{"compound": "simple cubic antimony", "method": "PBE+D3(BJ)", "average volume per atom [Å^3/atom]": 28.7, "experiment": "volume = 31.55 Å³/atom (diffraction)"}
{"compound": "Ir₃ZnN", "space_group": "Pm3̄m", "method": "MS2", "remark": "doubtful: it includes the strain energy of another functional's geometry", "ΔHf [eV/atom]": 0.64}